First-principles data

formula & symmetry & case & method & remark & result & experiment \\
\hline
BaFe2TiO6 & P4/mmm & - & PET-OMat-S (machine-learned potential) & without LO-TO splitting & highest phonon wavenumber at q = 0 (without LO–TO splitting) 717 cm^-1 & - \\
Pb2SSe & R-3m & +1.5% (0001) biaxial strain & r2SCAN & - & energy difference ΔE with respect to the unstrained lattice 2.941 meV per atom; average in-plane stress (tensile positive) 1.148 GPa & - \\
Sr4Cl5F3 & P-43m & - & PBEsol & doubtful & hole effective mass mh* harmonically averaged over directions 1.190 m_e & - \\
MoRuN2 & P3m1 & at p = 15 GPa & r2SCAN & - & relative volume variation -4.743 % & - \\
Pb5Ge2Si5 & P3m1 & - & LDA & - & cell length a 3.820 angstrom; cell parameter along the c axis 24.74 angstrom; density 7.017 g/cm^3; mean nearest-neighbor separation 2.584 angstrom; shortest Pb nearest-neighbour distance 2.626 angstrom; largest Pb–ligand distance in the first coordination shell 3.280 angstrom & - \\
hafnium monosulfide & P6_3mc & - & LDA & - & total-energy difference E − E_P-6m2 626.1 meV per atom & - \\
Nb3WC2 & Cm & -0.5% strain applied along the [001] axis & SCAN & - & average DOS within approximately ±0.2 eV of the Fermi level 0.400 states/eV per atom & - \\
YCu4Al8 & I4/mmm & +1.5% (001) biaxial strain & PBEsol & - & average DOS within approximately ±0.4 eV of the Fermi level 0.278 states/eV per atom; energy difference ΔE with respect to the unstrained lattice 4.548 meV per atom; average in-plane stress (tensile positive) 3.321 GPa & - \\
MgZnO2 & P-6m2 & - & PBEsol & - & static relative permittivity 11 & - \\
Na6S5O & P3 & +2% uniaxial strain along [1-100], other dimensions held & MACE-MPA-0 (machine-learned potential) & - & energy difference ΔE with respect to the unstrained lattice 1.329 meV per atom; uniaxial stress (tension positive) 0.931 GPa & - \\
palladium(II) metaarsenate & P-31m & - & PBEsol & - & density 6.175 g/cm^3; mean nearest-neighbor separation 1.896 angstrom; cell length a 4.881 angstrom; cell parameter along the c axis 4.591 angstrom; mean distance between the palladium site and the 6 closest atoms 2.194 angstrom & a = 4.817 Å (5 K, neutron powder diffraction) \\
orthorhombic Ba2SiO4 & Pnma & at 3 GPa & HSE06@PBE & - & calculated Eg 6.7 eV & - \\
dihafnium nitride & P4_2/mnm & - & r2SCAN & - & minimum optical phonon frequency ω_min at the Γ point (imaginary modes negative) 21.39 cm^-1 & - \\
Ti3VO8 & P-4m2 & -0.8% strain applied along the [001] axis & PET-OMat-S (machine-learned potential) & - & volume per atom 12 A^3/atom & - \\
SnZnO2 & Pm & at p = 4 GPa & r2SCAN+D3(BJ) & - & largest Zn–ligand distance in the first coordination shell 2.102 angstrom; relative volume variation -6.079 % & - \\
TaNb3C2N2 & Pmm2 & - & PBE & - & calculated Eg 0.0 eV & - \\